We ran r²SCAN on monoclinic Ca5Si2N6 [C2/c] and found that its calculated E_gap is 2.67 eV.

When orthorhombic MgSb2O6 [Pbcn] is calculated with HSE, the calculated E_gap is 2.64 eV. In experiments on MgSb2O6 (P42/mnm), the optical gap is 4.05 eV (the middle of three measurements from 3.86 to 4.3 eV, at an unstated temperature).